Calculated properties

MACE-MPA-0 (machine-learned potential) run on orthorhombic SrRuO3 in #74 finished: V/N = 12.6 Å³/atom [measured: SrRuO3 (Pnma): volume = 12.08 Å³/atom (diffraction)]
LDA run on trigonal TiSe2 in #164, at the lattice parameters of HfSe2 finished: theoretical bandgap = 0.00 eV [measured: unstrained TiSe2 (P-3m1): band gap = 0.07 eV]
LDA run on cubic Ba2CoWO6 in #225 finished: D(E) averaged from about 0.2 eV below to about 0.2 eV above EF = 0.455 states/eV per atom, electron spin polarization in an energy window around EF = -99.96 %, largest on-site spin moment = 2.526 Bohr magnetons [measured: ordered moment = 2 μB (cubic double perovskite, rock-salt ordered, powder, for Co, 2 K, neutron diffraction)]
PBE run on tetragonal ordered ZnTe0.5Se0.5 in #115, biaxially strained by +1% in the (100) plane, cell otherwise fixed finished: mean distance to the closest neighbouring atom = 2.568 Å, shortest Se–neighbor distance in the first coordination shell = 2.535 Å, maximum first-shell bond length around selenium = 2.544 Å
HSE03 run on orthorhombic MgSnV2O8 in #38 finished: theoretical bandgap = 1.92 eV
PBE run on orthorhombic Al3PAs2 in #44 finished: lowest zone-center optical phonon frequency (negative if imaginary) = 95.96 1/cm
PBE run on monoclinic SnGe6C in #6 finished: ΔEf = 0.39 eV per atom
MACE-MPA-0 (machine-learned potential) run on orthorhombic Sr2ScNbO6 in #38, -1.5% biaxial strain parallel to (010) finished: energy relative to the unstrained structure = 5.010 meV atom⁻¹, average of the two in-plane principal stresses (tension taken as positive) = -3.918 GPa
PBE0@PBE run on monoclinic ordered MoS1.25Se0.75 in #6 finished: theoretical bandgap = 1.81 eV
LDA run on Sb2Se2Te in R-3m, +1% biaxial strain in the (0001) plane finished: energy relative to the unstrained structure = 1.374 meV atom⁻¹, average of the two in-plane principal stresses (tension taken as positive) = 0.863 GPa
MS2 run on c-BAs, under 3 GPa finished: electron effective mass m* = 0.29 m_0
RPBE run on MoFeGa in I4mm (remark: doubtful) finished: V/N = 13.6 Å³/atom
vdW-DF run on tetragonal HfVO4 in #115 finished: theoretical bandgap = 0.00 eV
MACE-MPA-0+D3(BJ) (machine-learned potential) run on monoclinic Rb2GeS3 in #12, -1% biaxial strain parallel to (100) finished: V/N = 30.0 Å³/atom [measured: unstrained Rb2GeS3 (C2/m): volume = 30.40 Å³/atom (296 K, diffraction)]
PBE run on Zr3Ti2O10 in I4/mmm, at 4.5 GPa finished: V/N = 10.3 Å³/atom
PET-OMat-S (machine-learned potential) run on Ba3ZrHf2O9 in P4/mmm, +1% biaxial strain in the (001) plane finished: energy relative to the unstrained structure = 3.072 meV atom⁻¹, average of the two in-plane principal stresses (tension taken as positive) = 3.215 GPa
MACE-MPA-0 (machine-learned potential) run on rhombohedral HfWCGe in #160 finished: V/N = 14.6 Å³/atom
r2SCAN run on hexagonal AgZn3 in #187, biaxially strained by +3.6% in the (0001) plane, cell otherwise fixed (remark: doubtful) finished: D(E) averaged from about 0.2 eV below to about 0.2 eV above EF = 0.226 states/eV per atom, mean carrier speed at the Fermi energy = 11.69 10⁵ m/s, energy relative to the unstrained structure = 24.27 meV atom⁻¹
PBEsol run on In2GaAlN4 in Pm, +2% uniaxial strain along [001] finished: maximum first-shell bond length around gallium = 2.069 Å, average lateral strain = -0.526 %
MACE-MPA-0 (machine-learned potential) run on rhombohedral BiIn2GaO6 in #146 finished: V/N = 13.0 Å³/atom
LDA run on α-PbO2-type SnO2 finished: electron effective mass m* = 0.16 m_0 [measured: SnO2 (P42/mnm): electron mass = 0.3 m_e (density-of-states)]
MACE-MPA-0 (machine-learned potential) run on trigonal PdNiAgIn2 in #156, -1.5% biaxial strain parallel to (0001) finished: energy relative to the unstrained structure = 4.675 meV atom⁻¹, average of the two in-plane principal stresses (tension taken as positive) = -2.705 GPa
r2SCAN+rVV10 run on hexagonal TiMo3S8 in #187, biaxially strained by -3% in the (0001) plane, cell otherwise fixed (remark: doubtful: the average over energy may be far from the value at the Fermi level itself, and can even change the other way) finished: D(E) averaged from about 0.4 eV below to about 0.4 eV above EF = 0.113 states/eV per atom
SevenNet-l3i5 (machine-learned potential) run on rhombohedral NbSi7C8 in #160 finished: lowest zone-center optical phonon frequency (negative if imaginary) = 64.69 1/cm